Computed values

ZnPb4SeTe4 [Imm2] was studied in vdW-DF2, where its hole mass (harmonic mean over directions) equals 0.491 m_e.

Within rVV10, the tin selenide Sn2Se3 [R-3m] is found to have an elastic constant C33 of 46.73 GPa, an elastic constant C44 of 2.17 GPa and a Poisson's ratio (Hill average) of 0.418.

the cesium lithium uranium oxide Cs2Li4UO6 [P-3m1] was studied in DFT (r2SCAN), where its volume equals 14.8 Å³ per atom.

Ga2 Ge1 Si1 Y3 [Cm] was studied in mBEEF, where its density of states within about 0.2 eV of the Fermi level equals 0.492 states/eV per atom.

Within hybrid DFT (HSE06), Cd1 Ga2 S2 Se2 [P1] (on the lattice of MnGa2S2Se2) is found to have a mean distance to the nearest neighbour of 2.355 Å and a mean distance from the Cd site to its 4 nearest neighbours of 2.582 Å.

C10H8N2 [P21/c] (at 4.5 GPa) was studied in BEEF-vdW (remark: doubtful), where its hole mass (harmonic mean over directions) equals 2.828 m_e.

Within EAM (force field), the Ni-Au compound Ni7Au2 [P-31m] is found to have an elastic constant C44 of 43.28 GPa, a Poisson's ratio (Hill average) of 0.353, a longitudinal speed of sound in a polycrystal of 4.105 km/s, a transverse speed of sound in a polycrystal of 1.957 km/s and an elastic Debye temperature of 283.6 K.

the Sr-Er-Pt-Ga compound Sr2ErPt4Ga3 [P-4m2] was studied in DFT (PBEsol), where its net moment equals 0.27 μB per atom.

the chromium sulfide CrS [P63/mmc] was studied in vdW-DF-cx (remark: not the ground state; doubtful), where its density of states within about 0.2 eV of the Fermi level equals 0.703 states/eV per atom.

Br2 C1 Se4 [Pna21] (+0.75% uniaxial strain along [010]) was studied in r²SCAN+D3(BJ) (remark: doubtful: it relaxed to a cell whose proportions differ from the given one's by over 8%), where its volume equals 27.1 Å³ per atom. In the lab, unstrained Br2 C1 Se4 (Pna21) shows a volume of 26.82 Å³/atom (diffraction).

Within DFT (r2SCAN), Cd1 Ge1 Li2 Se3 Te1 [Cm] is found to have a theoretical smallest direct gap of 1.467 eV.

Within BEEF-vdW, HfTiSe4 [C2/m] is found to have a volume of 25.9 Å³ per atom.

the strontium gold antimonide Sr4Au3Sb [I4/mmm] was studied in DFT (PBEsol), where its volume equals 27.9 Å³ per atom.

ordered In0.125Ga0.375Al0.5N [P3m1] (at 3 GPa) was studied in DFT (PBEsol), where its theoretical band gap equals 1.36 eV.

the scandium titanium nitride Sc3TiN4 [P2/c] (on the lattice of Sc3CrN4) was studied in PBEsol+DMFT, where its theoretical band gap equals 0.00 eV.

Pd2Fe3Ni2 [R3m] was studied in SevenNet-0 (machine-learned potential), where its volume equals 12.7 Å³ per atom.

Within hybrid DFT (HSE06), the rubidium osmium bromide RbOsBr6 [R-3m] (at 1 GPa) is found to have a volume of 34.8 Å³ per atom.

Within DFT (r2SCAN), Ag3InP2O8 [C2/m] (+3% biaxial strain in the (001) plane, other dimensions held) is found to have a theoretical smallest direct gap of 1.841 eV.

Within DFT (r2SCAN), Br2 Cu1 Fe1 I2 [P1] (-1% biaxial strain in the (010) plane) is found to have a volume of 33.3 Å³ per atom.

Within PET-OMat-S (machine-learned potential), ordered YSc0.5In0.5N2 [C2] is found to have a transverse speed of sound in a polycrystal of 4.148 km/s and an elastic Debye temperature of 574.0 K.

Within LAK, Pd4Cu2InGa [I4/mmm] is found to have a density of states within about 0.2 eV of the Fermi level of 0.218 states/eV per atom.

Hf4MnRh3 [P4/mmm] was studied in rev-vdW-DF2, where its theoretical band gap equals 0.00 eV.

Within MS0, ordered Cd0.125Mg0.875S0.75Se0.25 [P3m1] (+1% biaxial strain in the (0001) plane) is found to have a mean electron mass of 0.33 electron masses.

the Nb-Mo-Ag-Al compound NbMoAgAl5 [Pmm2] was studied in optB88-vdW, where its density of states within about 0.2 eV of the Fermi level equals 0.350 states/eV per atom.

Within hybrid DFT (HSE06), ordered AlP0.5As0.5 [R-3m] (on the lattice of Ga2PAs) is found to have a theoretical band gap of 0.83 eV.

Within PET-OMat-S (machine-learned potential), the Co-Ni compound CoNi5 [C2/m] (-2% biaxial strain in the (001) plane) is found to have a volume of 10.5 Å³ per atom.

Within hybrid DFT (HSE06), Mg2ZnHg3O6 [C2/m] (remark: doubtful) is found to have a mean electron mass of 0.41 electron masses.

CuGa2PS2 [I-4m2] (+3% uniaxial strain along [001]) was studied in hybrid DFT (HSE06), where its volume equals 19.7 Å³ per atom.

TiNi2Al [Fm-3m] was studied in DFT (r2SCAN), where its density of states within about 0.2 eV of the Fermi level equals 0.815 states/eV per atom and its mean Fermi velocity equals 3.240 10⁵ m/s.

Within DFT (r2SCAN), the hafnium cobalt germanide HfCo6Ge6 [P6/mmm] (+1.6% biaxial strain in the (10-10) plane, other dimensions held) is found to have a mean distance to the nearest neighbour of 2.460 Å, a shortest distance from Co to its first shell of neighbours of 2.426 Å and a longest distance from Co to its first shell of neighbours of 2.638 Å.

Within DFT (PBEsol), MgCd2Zn3Te6 [Cm] (-1.5% biaxial strain in the (010) plane) is found to have a mean electron mass of 0.09 electron masses.

Within hybrid DFT (HSE06), a sheet of WMoO6 (-0.8% biaxial strain in its plane) is found to have a mean distance to the nearest neighbour of 1.760 Å, a height between the outermost atoms of 6.368 Å, a shortest distance from W to its first shell of neighbours of 1.681 Å and a longest distance from W to its first shell of neighbours of 2.009 Å.